Computed values

[r2SCAN+rVV10] huntite (C4CaMg3O12): volume = 10.0 Å³/atom; vs measured: volume 10.19 Å³/atom (diffraction)
[r2SCAN+rVV10] monoclinic AsGeSe (space group No. 12): density = 5.04 g/cm³, energy above competing phases = 59 meV/atom, cohesive energy = 3.42 eV/atom; vs measured: AsGeSe (Pnna): density 5.03 g/cm³ (X-ray density, X-ray diffraction)
[DFT-r2SCAN] orthorhombic AlGa2N3 (space group No. 44): net magnetic moment = 0.00 μB/atom
[r2SCAN+U] monoclinic Gd2O15W4 (space group No. 14) (remark: the magnetic order is undecided): net magnetic moment = 0.00 μB/atom
[DFT-r2SCAN] trigonal N2SeU2 (space group No. 164): volume = 17.9 Å³/atom
[r2SCAN+U] FeVSbO6 (space group P42nm): largest atomic moment = 4.01 μB, magnetisation = 0.00 T, lead of parallel spins over the best other order = -27 meV per magnetic atom
[r2SCAN+rVV10] RbNa2P (space group Pmmn), (101) surface: surface energy = 0.37 J/m2
[DFT-r2SCAN] NaUO3 (space group Pnma): density = 7.29 g/cm³, energy above competing phases = -54 meV/atom, cohesive energy = 6.15 eV/atom; vs measured: density 7.2 g/cm³ (orthorhombic CaTiO3 type, X-ray density, X-ray powder diffraction)